crystal & symmetry & case & method & remark & result & experiment \\
\hline
CuBiSCl2 & Cmcm & - & LDA & - & computed widest band gap in the vicinity of the Fermi level 0.498 eV; computed occupied-unoccupied gap 0.498 eV & optical gap = 1.25 eV (at an unstated temperature, by diffuse reflectance, on a polycrystalline sample) \\
γ-GaSe & - & neutral point defect Se_{Ga} (site 1 of 2), under +2% of biaxial strain in the (0001) plane, 28-atom cell & PBEsol+D3 & - & computed widest band gap in the vicinity of the Fermi level 0.475 eV; computed occupied-unoccupied gap 0.000 eV & undoped GaSe (R3m): band gap = 2.01 eV (295 K, photoluminescence peak) \\
4H-ZnS & - & - & PBE & - & computed widest band gap in the vicinity of the Fermi level 2.044 eV; computed occupied-unoccupied gap 2.044 eV & band gap = 3.85 eV (4H) \\
SbSI & Pnma & - & PBE+D3(BJ) & - & computed widest band gap in the vicinity of the Fermi level 1.571 eV; computed occupied-unoccupied gap 1.571 eV & band gap = 1.89 eV (paraelectric orthorhombic Pnma, single crystal, 300 K, optical absorption spectroscopy) \\
BeZn2S3 & P3m1 & point defect In_{Zn} (site 2 of 2), 12.5% In & LDA & doubtful: the moment doesn't fit the electron count, so bands are partly filled on this k-mesh & computed widest band gap in the vicinity of the Fermi level 1.651 eV; computed occupied-unoccupied gap 0.000 eV & - \\
BaSi6N8 & Imm2 & point defect C_{N} (site 3 of 3), 1 in 16 & LAK & - & computed widest band gap in the vicinity of the Fermi level 2.002 eV; computed occupied-unoccupied gap 1.470 eV & - \\
GeSi5N8 & Pm & - & HSE03 & - & computed widest band gap in the vicinity of the Fermi level 5.397 eV; computed occupied-unoccupied gap 5.397 eV & - \\
HfSiN2O & P21 & Bi substituting for Si, 1 in 6 & r2SCAN & - & computed widest band gap in the vicinity of the Fermi level 2.143 eV; computed occupied-unoccupied gap 0.606 eV & - \\
CdZnSSe & Pmm2 & point defect Cu_{Zn}, under +0.75% of biaxial strain in the (100) plane ({100} on the underlying tetragonal axes), 1 in 8 & PBE & - & computed widest band gap in the vicinity of the Fermi level 0.826 eV; computed occupied-unoccupied gap 0.000 eV & Cd0.5Zn0.5S0.5Se0.5 (wurtzite, P63mc): band gap = 2.45 eV (film, 300 K, optical transmission) \\
SnSi2O6 & C2 & point defect N_{O} (site 2 of 3), 1 in 24 & r²SCANh & doubtful & computed widest band gap in the vicinity of the Fermi level 2.307 eV & - \\
B2 KBr & - & neutral point defect V_{K}, 32-atom cell & LDA & - & computed widest band gap in the vicinity of the Fermi level 3.842 eV; computed occupied-unoccupied gap 0.000 eV & undoped KBr (Fm-3m): band gap = 7.4 eV \\
Sc3Al2GaN6 & R3 & - & r2SCAN & - & computed widest band gap in the vicinity of the Fermi level 3.337 eV; computed occupied-unoccupied gap 3.337 eV & - \\
calcite-type GaBO3 & - & neutral point defect V_{B}, 40-atom cell & PBE & - & computed widest band gap in the vicinity of the Fermi level 3.105 eV; computed occupied-unoccupied gap 0.244 eV & - \\
WMoSe2Te2 & P-6m2 & point defect S_{Se}, 1 in 8 & HSE06@PBE & - & computed widest band gap in the vicinity of the Fermi level 1.036 eV; computed occupied-unoccupied gap 1.036 eV & - \\
BN & Fmm2 & - & HSE06 & - & computed widest band gap in the vicinity of the Fermi level 4.639 eV; computed occupied-unoccupied gap 4.639 eV & BN (hexagonal, P63/mmc): band gap = 6.4 eV (approximate) \\
HfGeO4 & Cmmm & - & PBEsol & - & computed widest band gap in the vicinity of the Fermi level 1.398 eV; computed occupied-unoccupied gap 1.398 eV & - \\
K3NdP2O8 & P21/m & - & HSE03 & doubtful & computed widest band gap in the vicinity of the Fermi level 4.929 eV; computed occupied-unoccupied gap 4.929 eV & - \\
WMoS2Se2 & P3m1 & - & GFN1-xTB (tight binding) & - & computed widest band gap in the vicinity of the Fermi level 0.997 eV; computed occupied-unoccupied gap 0.997 eV & WMoS2Se2 (alloy, P63/mmc): optical gap = 1.74 eV (nanostructure, UV-Vis absorbance) \\
MoSBr & F-43m & neutral point defect Br_{Mo}, 24-atom cell & PBE & - & computed widest band gap in the vicinity of the Fermi level 0.437 eV; computed occupied-unoccupied gap 0.000 eV & - \\
LiCaP & P31m & - & r2SCAN & - & computed widest band gap in the vicinity of the Fermi level 1.781 eV; computed occupied-unoccupied gap 1.781 eV & - \\
Ge5Si7 & R3 & point defect P_{Si} (next to 2 Ge and 2 Si), 14.3% P & revPBE & - & computed widest band gap in the vicinity of the Fermi level 0.281 eV; computed occupied-unoccupied gap 0.000 eV & - \\
MgInAlO4 & R3m & - & HSE06@PBE & - & computed widest band gap in the vicinity of the Fermi level 4.266 eV; computed occupied-unoccupied gap 4.266 eV & - \\
Ga2TeSe & P63mc & neutral Se vacancy, 32-atom cell & HSE06@PBE & - & computed widest band gap in the vicinity of the Fermi level 0.561 eV; computed occupied-unoccupied gap 0.561 eV & GaTe0.5Se0.5 (alloy, monoclinic, C2/m): band gap = 1.8 eV (nanostructure, photoluminescence) \\
HfSnS4 & P3m1 & point defect Zr_{Hf}, 1 in 4 & rev-vdW-DF2 & - & computed widest band gap in the vicinity of the Fermi level 1.006 eV; computed occupied-unoccupied gap 1.006 eV & - \\